[HSE06@PBE] In3Ga2BN6 (No. 156), under 7.5 GPa: calculated Eg (direct) = 1.304 eV
[HSE06@PBE] WSSe, atomically thin sheet, under an in-plane biaxial strain of +1%: calculated Eg (direct) = 2.178 eV
[HSE06@PBE] Cs2NaAuCl6 (No. 139): calculated Eg (direct) = 2.226 eV
[PBE+D3(BJ)] ordered W0.5Mo0.5S1.5Se0.5 (No. 156): calculated Eg (direct) = 0.841 eV
[PBE0@PBE] SiO2 (silica) (No. 180), +3% (0001) biaxial strain: calculated Eg (direct) = 8.439 eV [measured: unstrained SiO2 (P42/mnm): optical gap = 8.75 eV (single crystal, 290 K, optical absorption threshold)]
[DFT-HSE06] ordered InTe0.5Se0.25S0.25 (No. 156), uniaxially strained by -1% along [11-20] (remark: doubtful: the step to a band edge, which was taken from another method's bands, may not hold here): calculated Eg (direct) = 0.670 eV
[GLLB-SC] Ga2InP3 (No. 156), -0.75% (0001) biaxial strain: calculated Eg (direct) = 1.865 eV
[HSE06@PBE] HfZrGeSiO8 (I-4), +0.75% uniaxial strain along [100]: calculated Eg (direct) = 6.247 eV
[HSE06@PBE] Cs2SnBr6 (cesium hexabromostannate) (No. 225), in the Cs2SnI6 lattice: calculated Eg (direct) = 2.801 eV
[HSEsol] AlB5N6 (No. 187): calculated Eg (direct) = 3.999 eV
[DFT-HSE06] As2SeTe2 (No. 166): calculated Eg (direct) = 0.546 eV
[DFT-PBEsol] YScGaN3 (No. 44): calculated Eg (direct) = 1.561 eV
[GLLB-SC] HfS2 (hafnium disulfide), atomically thin sheet, uniaxial strain εxx = -2%, x ∥ shortest lattice vector: calculated Eg (direct) = 3.052 eV
[DFT-PBEsol] TiSiC2 (No. 156), +1% (0001) biaxial strain: calculated Eg (direct) = 1.323 eV
[HSE06@PBE] ordered Cd0.5Zn0.5Se (No. 156), uniaxially strained by -2% along [1-100]: calculated Eg (direct) = 1.572 eV [measured: unstrained Cd0.5Zn0.5Se (alloy, F-43m): band gap = 2.1 eV (experimental value quoted from Adachi's 2009 compilation)]
[DFT (LDA)] Li2SnN2 (P-3m1), +2.25% shear strain between [0001] and [1-100]: calculated Eg (direct) = 2.284 eV